DFT results

A15 V3Si (Pm-3n) / PBEsol / cell volume per atom 12.6 A^3/atom; vs experimental value: volume 13.15 Å³/atom (diffraction)